First-principles data

[DFT-PBEsol] hcp Ru [P63/mmc], at 5 GPa: lattice parameter along the a axis = 2.679 Å, lattice parameter c = 4.225 Å, density = 12.78 g/cm³, mean distance to the closest neighbouring atom = 2.618 Å, shortest Ru–X distance (X in the first shell) = 2.618 Å, distance from Ru to its farthest first-shell neighbor = 2.679 Å; vs observed: Ru (P63/mmc) at ambient pressure: a = 2.706, c = 4.282 Å (polycrystal, X-ray diffraction); Ru (hexagonal, P63/mmc) at ambient pressure: density 12.1 g/cm³ (293 K)
[rev-vdW-DF2] PbSiCSn [P3m1], 2 GPa: lattice parameter along the a axis = 3.259 Å, lattice parameter c = 25.74 Å, density = 7.702 g/cm³, mean distance to the closest neighbouring atom = 2.428 Å, shortest C–X distance (X in the first shell) = 1.934 Å, distance from C to its farthest first-shell neighbor = 2.199 Å
[DFT-PBEsol] YNbN2S [P-6m2], uniaxially strained by -0.5% along [0001]: lattice parameter along the a axis = 3.646 Å, lattice parameter c = 12.59 Å, density = 5.544 g/cm³, mean distance to the closest neighbouring atom = 2.184 Å, shortest S–X distance (X in the first shell) = 2.766 Å, distance from S to its farthest first-shell neighbor = 2.882 Å
[DFT-PBE] Pt3Fe [P4/mmm]: lattice parameter along the a axis = 3.921 Å, lattice parameter c = 3.878 Å, density = 17.85 g/cm³, mean distance to the closest neighbouring atom = 2.758 Å; vs observed: Pt3Fe (isoferroplatinum, Pm-3m): density 18.41 g/cm³ (calculated from X-ray cell)
[DFT-r2SCAN] ZnSiN2 [R3m], 5 GPa: lattice parameter along the a axis = 3.027 Å, lattice parameter c = 15.41 Å, density = 4.947 g/cm³, mean distance to the closest neighbouring atom = 1.763 Å, shortest Zn–X distance (X any atom) = 1.921 Å
[DFT-PBE] ordered Ta0.4Nb0.6N [Cm]: lattice parameter along the a axis = 12.64 Å, lattice parameter b = 2.957 Å, lattice parameter c = 5.879 Å, density = 10.79 g/cm³, mean distance to the closest neighbouring atom = 2.230 Å, conventional-cell β = 95.55 deg
[DFT-PBEsol] hexagonal-diamond Ge, 4.5 GPa: lattice parameter along the a axis = 3.918 Å, lattice parameter c = 6.461 Å, density = 5.616 g/cm³, mean distance to the closest neighbouring atom = 2.404 Å, shortest Ge–X distance (X in the first shell) = 2.404 Å, distance from Ge to its farthest first-shell neighbor = 2.417 Å; vs observed: Ge (Fd-3m) at ambient pressure: density 5.323 g/cm³ (at STP); Ge (P63/mmc): a = 3.986, c = 6.577 Å (nanostructure, synchrotron X-ray diffraction)
[DFT-PBEsol] spinel ZnIn2O4 [Fd-3m]: lattice parameter along the a axis = 8.922 Å, density = 6.715 g/cm³, mean distance to the closest neighbouring atom = 2.065 Å
[PBE+D3(BJ)] HfSSe [P21/m], uniaxially strained by -1.6% along [001]: lattice parameter along the a axis = 5.987 Å, lattice parameter b = 3.672 Å, lattice parameter c = 6.222 Å, density = 7.030 g/cm³, mean distance to the closest neighbouring atom = 2.567 Å, shortest Hf–X distance (X in the first shell) = 2.528 Å
[DFT-PBE] BN, nanosheet: lattice parameter along the a axis = 2.511 Å, mean distance to the closest neighbouring atom = 1.450 Å, thickness d from the bottommost to the topmost atom = 0.000 Å
[DFT (LDA)] CuInSSe [I212121], (001) plane strained biaxially by -3%: lattice parameter along the a axis = 5.393 Å, lattice parameter b = 5.407 Å, lattice parameter c = 11.68 Å, density = 5.644 g/cm³, mean distance to the closest neighbouring atom = 2.327 Å, shortest Se–X distance (X in the first shell) = 2.381 Å
[DFT-PBE] β-CuCl: lattice parameter along the a axis = 3.819 Å, lattice parameter c = 6.324 Å, density = 4.115 g/cm³, mean distance to the closest neighbouring atom = 2.333 Å, shortest Cu–X distance (X in the first shell) = 2.333 Å, distance from Cu to its farthest first-shell neighbor = 2.356 Å; vs observed: a = 3.91, c = 6.42 Å (high-temperature form, above 412 C); CuCl (cubic, F-43m): density 4.14 g/cm³ (298 K)
[DFT-PBEsol] ordered Sn0.5Si0.5C [P3m1], uniaxially strained by -1% along [0001]: lattice parameter along the a axis = 3.328 Å, lattice parameter c = 16.25 Å, density = 5.461 g/cm³, mean distance to the closest neighbouring atom = 1.974 Å, shortest Sn–X distance (X in the first shell) = 2.089 Å, distance from Sn to its farthest first-shell neighbor = 2.183 Å
[DFT-r2SCAN] CuAu-ordered Ga0.5In0.5P [P-4m2], 1.5 GPa: lattice parameter along the a axis = 3.977 Å, lattice parameter c = 5.682 Å, density = 4.553 g/cm³, mean distance to the closest neighbouring atom = 2.410 Å
[DFT-r2SCAN] Na2NBr [P-6m2]: lattice parameter along the a axis = 3.970 Å, lattice parameter c = 11.97 Å, density = 2.844 g/cm³, mean distance to the closest neighbouring atom = 2.423 Å
[PBE+U] Gd2Ti2O5Se2 [I4/mmm]: lattice parameter along the a axis = 3.857 Å, lattice parameter c = 24.14 Å